1. OSc3Sn [P4/mbm], (100) surface plane, 12.3 Å slab: r²SCAN surface energy σ 1.30 J m-2
2. Ti5NbC3N3 [P3m1]: HSE06 mean density of states in a window of roughly ±0.4 eV centred on EF 0.278 states/eV per atom
3. CoPSc [Pnma], (010) surface plane, 3.7 Å slab: HISS ionization potential (IP) 3.68 eV
4. Fe2Mn5Ni3 [P4/mmm], (101) surface plane, 11.2 Å slab: HSE06 work function 3.66 eV
5. O5Ti4 [I4/m], point defect S_O (5-fold site), 1 in every 20 substituted: HSE06 (remark: doubtful: the cell isn't fully relaxed) mean density of states in a window of roughly ±0.4 eV centred on EF 0.237 states/eV per atom
6. LaO (lanthanum monoxide) [I-43m], (110) surface plane, 10.5 Å slab: r²SCAN mean density of states in a window of roughly ±0.2 eV centred on EF 0.663 states/eV per atom
7. Cl6Cs2HgPd [I4/mmm], (100) surface plane, 14.8 Å slab: HSE03 electron affinity χ 4.39 eV
8. Ca2InZn2 [P4/mbm]: LDA mean density of states in a window of roughly ±0.4 eV centred on EF 0.601 states/eV per atom
9. Co2HfSi2 [I4/mmm], point defect Li_Hf, 1 in every 5 substituted: HSE12 mean density of states in a window of roughly ±0.4 eV centred on EF 0.235 states/eV per atom
10. Te (tellurium) [Pm-3m], (001) surface plane, 13.0 Å slab: HSE06 mean density of states in a window of roughly ±0.2 eV centred on EF 0.466 states/eV per atom
11. AsCa3Cu3PSb [P-62c]: r²SCAN density 5.134 g/cm3, avg. NN distance rNN 2.703 angstrom, a 6.875 angstrom, lattice parameter c 8.511 angstrom, avg. distance from As to its 9 NNs 2.849 angstrom, avg. distance from P to its 9 NNs 2.798 angstrom
12. A-type yttrium sesquioxide [P-3m1], point defect P_O (6-fold site), 1 in every 18 substituted: GGA-PBEsol net spin magnetic moment per cell 1 μ_B
13. Ag3O3P [R3c]: r2SCAN+D4 E_form -1.01 eV per atom
14. Ag2CdGeSe2Te2 [Fmm2], I substituting for Te, 1 in 8: AM05 calculated energy of the lowest unoccupied state relative to the highest occupied state 0.000 eV
15. As5BGa4 [R3m], neutral point defect V_Ga (site 1 of 4), relative to the pure elements, supercell of 40 atoms: GGA-PBEsol (remark: doubtful: two programs disagree under PBEsol) defect formation energy 2.41 eV
16. Au3Ga4IrLa2 [P-4m2], neutral point defect V_Au (5-fold site), simulation box of 30 atoms: r²SCAN mean radial shift ⟨Δr⟩ of the defect's first neighbours (negative if inward) -0.238 angstrom, largest displacement of a host atom 0.303 angstrom
17. orthorhombic lanthanum gallium oxide [Pnma], point defect Ge_O (site 1 of 2), 1 in every 24 substituted: GGA-PBEsol calculated largest eigenvalue gap in the neighborhood of the Fermi level 1.831 eV, calculated energy of the lowest unoccupied state relative to the highest occupied state 1.831 eV [measured: undoped LaGaO3 (Pnma): band gap 4.4 eV]
18. Cu2ZnSiS4 (CZSiS) [Pmn21], point defect Se_S (site 1 of 3), 1 in every 16 substituted: HSE06 calculated largest eigenvalue gap in the neighborhood of the Fermi level 2.565 eV, calculated energy of the lowest unoccupied state relative to the highest occupied state 2.565 eV [measured: undoped Cu2ZnSiS4 (orthorhombic wurtz-stannite, Pmn21): optical gap 3.25 eV (optical band edge)]
19. AlAs3In5N3 [Cm], neutral point defect V_N (site 2 of 3), simulation box of 36 atoms: r²SCAN (remark: doubtful: the result may have an error that comes from the set-up or the analysis) mean radial shift ⟨Δr⟩ of the defect's first neighbours (negative if inward) 0.268 angstrom
20. Mn4SnTi [F-43m], neutral point defect V_Ti, relative to the pure elements, supercell of 24 atoms: SevenNet-l3i5 (machine-learned potential) defect formation energy 2.60 eV
21. Lu4O4Te3 [C2/m]: r²SCAN (remark: doubtful) hole effective mass mh* harmonically averaged over directions 0.051 mₑ
22. C3CrTaTi [Cm], neutral point defect V_Ta (site 1 of 2), simulation box of 24 atoms: r²SCAN mean density of states in a window of roughly ±0.4 eV centred on EF 0.362 states/eV per atom, spin polarization near EF 4.11 %, net spin magnetic moment per cell 0.434 μ_B, largest single-site spin moment (m_max) 1.869 μ_B
23. Ge2Ni4Si2Zr3 [Immm]: GGA-PBEsol average volume per atom 14.3 Å³ per atom
24. Br6Rb2W [Fm-3m]: optB88-vdW (remark: doubtful: it includes the strain energy of another functional's geometry) E_form -1.43 eV per atom [measured: formation enthalpy -1106 kJ/mol (single crystal, 298 K)]
25. Ba2HfSe4 [I4/mmm], (100) surface plane, 7.7 Å slab: HISS electron affinity χ 3.02 eV
26. inverse trirutile Cr2WO6 [P42/mnm], neutral W-on-Cr antisite, 36-atom cell: PBEsol+DMFT (remark: not the ground state) largest screened d-shell local moment in the paramagnetic phase 2.952 μ_B, maximum equal-time d-shell moment 3.109 μ_B
27. As2SiTi3Zr3 [P31m]: r2SCAN+D3(BJ) mean density of states in a window of roughly ±0.4 eV centred on EF 0.507 states/eV per atom
28. Co10Mo2RhRuW2 [Imm2]: PET-OMat-S (machine-learned potential) Voigt–Reuss–Hill shear modulus 127.1 GPa, E_Hill 325.2 GPa, maximum phonon frequency at Γ (simulation cell) 290.8 cm⁻¹, energy relative to the composition-weighted average of WMoRhCo5 and WMoRuCo5 in their Amm2 forms -0.075 meV atom⁻¹, Poisson's ratio (Hill) 0.279, longitudinal sound velocity vl (polycrystalline) 5.962 km/s
29. ordered PbSnSe0.5Te1.5 [R-3m], (10-10) surface plane, 5.1 Å slab: HSE12 calculated lowest direct band-gap energy E_dir 1.145 eV
30. Ag3In2GaSe6 [C2], neutral Se vacancy (site 3 of 6), 24-atom cell, from the pure elements: HSE06 defect formation energy 2.52 eV
31. AlCa2Si, (010) surface slab, film thickness ~11 Å, plane indexed on the ordered lattice, Sr replacing the outermost Ca atoms: GGA-PBEsol work function 3.07 eV
32. AlFeMnNb [F-43m], (110) surface plane, 6.2 Å slab: HISS calculated Eg 0.00 eV